Calculated properties

tetragonal Si2SnGe (P-4m2, #115), Al substituting for Si, 6.25% Al substitution by DFT-PBE => a-axis lattice constant 4.125 Å, cell parameter along the c axis 5.878 Å, mean dopant–neighbour distance over the 4 closest atoms 2.570 Å, relative change in mean atomic volume 0.544 %
tetragonal Cd4HgTe5 (I-4, #82) by DFT-PBEsol => a-axis lattice constant 10.26 Å, cell parameter along the c axis 6.500 Å
triclinic NbWS3Se (P1, #1), P substituting for Se (next to 2 Nb and 1 W), 1 in every 4 substituted by r2SCAN+D3(BJ) => a-axis lattice constant 3.285 Å, cell length b 5.692 Å, cell parameter along the c axis 12.78 Å, mean dopant–neighbour distance over the 3 closest atoms 2.434 Å, relative change in mean atomic volume -0.554 %
orthorhombic Sc3CoC4 (Immm, #71) by DFT (LDA) => a-axis lattice constant 3.377 Å, cell length b 4.261 Å, cell parameter along the c axis 11.74 Å, ρ 4.754 g/cm3, average nearest-neighbour interatomic distance 1.847 Å, min. internuclear distance 1.442 Å; vs lab value: a = 3.395, b = 4.375, c = 11.997 Å (high-temperature orthorhombic, single crystal, 300 K, single-crystal X-ray diffraction, on the paper's own axes)